DFT results

Calculations on migration of the oxygen vacancy in ilmenite NiTiO3 (space group R-3) (ion charge: -2, path: the easiest) with r2SCAN+U on a learned potential's paths yield an Em of 0.95 eV.
With r2SCAN+rVV10 with HSE06 band edges, we obtain for boron substituting for selenium (B_Se) in 2H-WSe2 (space group P63/mmc) a zero-phonon line (ZPL) for electron capture at q = 0 of 1.25 eV, a lattice reorganization energy λ (e⁻ capture, initial q = 0) of 0.10 eV, a mean energy of the phonons coupled to electron capture by a center of charge 0 of 45 meV, a lower bound on the Huang–Rhys factor S for electron capture in charge state 0 of 2.2, a classical CC-diagram barrier to nonradiative electron trapping by a defect of charge 0 of 3.31 eV and an emission peak energy for radiative electron capture in charge state 0 of 1.15 eV.
With r2SCAN with HSE06 band edges, we obtain for terbium substituting for sodium (Tb_Na) in KNa2P3O9 (space group P-1) (2i, frac. coords. 0.23 0.93 0.83, growth conditions minimizing the defect's E_form) (remark: further charges may be stable) a formation energy ΔEf with the Fermi level at the center of the bandgap of 1.41 eV.
Calculations on a magnesium self-interstitial (Mg_i) in MgSeO3 (space group Pnma) with HSE06 (remark: further charges may be stable) yield a (0/2+) CTL above the VBM of 2.86 eV and a (0/2+) CTL below the CBM of 2.76 eV.
With r2SCAN, we obtain for the (10-11) face of SrPt2Al intermetallic (space group R-3m) (top layer half a plane of Sr, then Pt) a work function of 2.82 eV.
With r2SCAN, we obtain for the Ca3BN3 (1 1 0) surface (space group P4/mmm) (top layer Ca3BN3, then Ca3BN3) a displacement of surface boron atoms away from the middle of the slab of 0.00 angstrom and a displacement of surface nitrogen atoms away from the middle of the slab of -0.06 angstrom.
Calculations on Al on Ti's site in tetragonal SrTiO3 (space group I4/mcm) with HSE06 (remark: By its imaginary polar vibration the perfect crystal would distort at 0 K, and these numbers are for the undistorted form) yield a (-/+) CTL above the VBM of 0.61 eV and a (-/+) CTL below the CBM of 2.78 eV.
With r2SCAN with HSE06 band edges, we obtain for fluorine substituting for oxygen (F_O) in Mg2Ge3O8 (space group C2/m) (8j position, fractional coordinates 0.11, 0.23, 0.87, at the defect's most favourable allowed chemical potentials) a formation energy ΔEf with the Fermi level at the center of the bandgap of 0.24 eV.
With HSE06, we obtain for Sb migration by the interstitial mechanism in ZrO2 (space group P21/c) (monoclinic, charge +5) (remark: r2SCAN's barrier changed by -0.31 eV from the smaller supercell to the larger, so it may not be converged in the cell's size) a migration barrier along [1 0 1] of 2.37 eV.
With r2SCAN+U, we obtain for the (0 0 1) face of Ba2Ti6O13 (barium titanium oxide) (space group C2/m) (top layer O, then Ti (out of BaTi) and O, from the bulk band edges) an electron affinity (EA) of 2.53 eV.
Calculations on the NiC6N2H4Br2 (0 1 0) surface (space group Pmc21) (top layer H (out of HBr), then C (out of 3 C), H, H, 2 C (out of 3 C), Br (out of HBr) and CN) with r2SCAN+rVV10 yield a theoretical surface bandgap Eg of 1.24 eV.
With r2SCAN+rVV10, we obtain for the (0001) surface of La2Ga2Te (space group R-3m) (ending in half a plane of Te over La) a displacement of surface tellurium atoms away from the middle of the slab of -0.06 angstrom.
With r2SCAN with HSE06 band edges, we obtain for a silicon monovacancy (V_Si) in SrTiSiO5 (space group C2/c) (growth conditions giving the lowest defect formation energy) a formation energy E_f of the defect with charge +4 for a Fermi level at the top of the valence band of -1.40 eV, a formation energy E_f of the defect with charge +3 for a Fermi level at the top of the valence band of -0.39 eV, a formation energy E_f of the defect with charge +2 for a Fermi level at the top of the valence band of 1.20 eV, a formation energy E_f of the defect with charge +1 for a Fermi level at the top of the valence band of 2.99 eV, a formation energy E_f of the defect with charge 0 for a Fermi level at the top of the valence band of 5.25 eV and a formation energy E_f of the defect with charge -1 for a Fermi level at the top of the valence band of 7.36 eV.
With r2SCAN with HSE06 band edges, we obtain for zirconium substituting for terbium (Zr_Tb) in TbHo3S6 (terbium holmium sulfide) (space group P21/m) (remark: further charges may be stable; 4f levels left out) a (0/+) CTL above the VBM of 1.49 eV and a (0/+) CTL below the CBM of 0.40 eV.
With r2SCAN+rVV10, we obtain for the inverse perovskite Ba3GeO (0 0 1) surface (space group Pnma) (top layer 2 Ba, then Ba) an unoccupied surface-state position below the conduction band edge of 0.15 eV and a direction-averaged surface stress (tensile positive) of 0.9 N/m.
With r2SCAN with HSE06 band edges, we obtain for O vacancy in BaSr2GaO4F (space group I4/mcm) (remark: further charges may be stable) a zero-phonon line (ZPL) for electron capture at q = +1 of 2.94 eV, a lattice reorganization energy λ (e⁻ capture, initial q = +1) of 1.15 eV, a mean energy of the phonons coupled to electron capture by a center of charge +1 of 48 meV, a lower bound on the Huang–Rhys factor S for electron capture in charge state +1 of 24.2, a classical CC-diagram barrier to nonradiative electron trapping by a defect of charge +1 of 0.70 eV and an emission peak energy for radiative electron capture in charge state +1 of 1.79 eV.
With r2SCAN+rVV10, we obtain for the (110) surface of zinc-blende GaSb (space group F-43m) (ending in GaSb over GaSb) a direction-averaged surface stress (tensile positive) of 0.5 N/m.
Calculations on interstitial H in ZnGeAsP (space group Cc) (in the growth that favours it most) with r2SCAN with HSE06 band edges yield a formation energy ΔEf with the Fermi level at the center of the bandgap of 1.87 eV.
Calculations on the (1 1 0) face of ErPtSb (erbium platinum antimonide) (space group F-43m) (top layer ErPtSb, then ErPtSb, from the bulk band edges) with HSE06 (remark: 4f levels left out) yield an electron affinity (EA) of 3.14 eV.
With r2SCAN+rVV10, we obtain for the (010) surface of Ba2MgAs2 (space group Cmc21) (ending in Ba over As) a displacement of surface barium atoms away from the middle of the slab of -0.25 angstrom.
Calculations on a configurationally random alloy of VxTi1−xO2 (x = 0.9) (space group Pnma) with r2SCAN+U yield an average V–O nearest-neighbor distance of 1.94 angstrom and an average Ti–O nearest-neighbor distance of 1.96 angstrom.
With r2SCAN with HSE06 band edges, we obtain for a silver antisite on the magnesium site (Ag_Mg) in Ag2MgSiS4 (space group I-4) (growth conditions giving the lowest defect formation energy) (remark: further charges may be stable) a formation energy ΔEf with the Fermi level at the center of the bandgap of -0.19 eV.
Calculations on the (1 0 1) face of BaAg2Sn2 intermetallic (space group I4/mmm) (top layer Ag, then Sn) with r2SCAN yield a work function of 4.60 eV.
Calculations on the Zn2VO(PO4)2 (1 0 0) surface (space group I4cm) (top layer half a plane of VO, then O, from the bulk band edges) with r2SCAN+U yield an ionisation energy of 7.13 eV.
With r2SCAN on a learned potential's paths, we obtain for migration of the boron vacancy in AlB2-type VB2 (path: the easiest that leads in all three directions) a migration energy for three-dimensional diffusion of 3.56 eV.
Calculations on LaTaO4 (space group Pbca) with r2SCAN yield a mean atomic volume of 13.8 A^3/atom. Experimentally, LaTaO4 (Pbca) has a volume of 13.66 Å³/atom (diffraction).
Calculations on In on Sn's site in Al4SnO7 (space group Pmn21) with r2SCAN with HSE06 band edges yield an E_ZPL (hole capture, initial charge -1) of 2.37 eV, a Franck–Condon relaxation energy on hole trapping by the -1 charge state of 1.18 eV, a mean phonon energy of the q → q + 1 hole-capture transition with q = -1 of 50 meV, a Huang–Rhys factor S (lower bound, hole capture, q = -1) of 23.4, a ΔEb (classical, nonradiative hole capture, q = -1) of 0.30 eV and a PL peak position for radiative hole capture by the -1 charge state of 1.19 eV.
Calculations on the (1 0 0) face of safflorite (CoAs2) (space group Pnnm) (top layer As, then Co) with r2SCAN yield a work function of 4.88 eV.
Calculations on a neutral tantalum monovacancy (V_Ta) in B1 TaC (tantalum chemical potential at its upper limit) with r2SCAN yield a ΔEf without atomic relaxation of 4.17 eV and a total moment difference (final − initial) of 0.0 Bohr magnetons.
Calculations on the (1 0 0) face of CdAl4O7 (cadmium aluminum oxide) (space group C2/c) (top layer half a plane of CdO, then AlO2, from the bulk band edges) with HSE06 yield an ionisation energy of 7.64 eV.
With HSE06, we obtain for the copper–vacancy complex (Cu_Zn–V_Zn) in zincite (ZnO) (remark: shallow levels aren't counted) a highest charge state in which the defect is stable of 1 e and a lowest charge at which the defect is stable of -2 e.
Calculations on europium substituting for zinc (Eu_Zn) in zinc-blende ZnS (space group F-43m) with HSE06 yield a zero-phonon line (ZPL) for electron capture at q = +1 of 2.43 eV, a lattice reorganization energy λ (e⁻ capture, initial q = +1) of 0.36 eV, a mean energy of the phonons coupled to electron capture by a center of charge +1 of 36 meV, a lower bound on the Huang–Rhys factor S for electron capture in charge state +1 of 9.9, a classical CC-diagram barrier to nonradiative electron trapping by a defect of charge +1 of 2.97 eV and an emission peak energy for radiative electron capture in charge state +1 of 2.07 eV.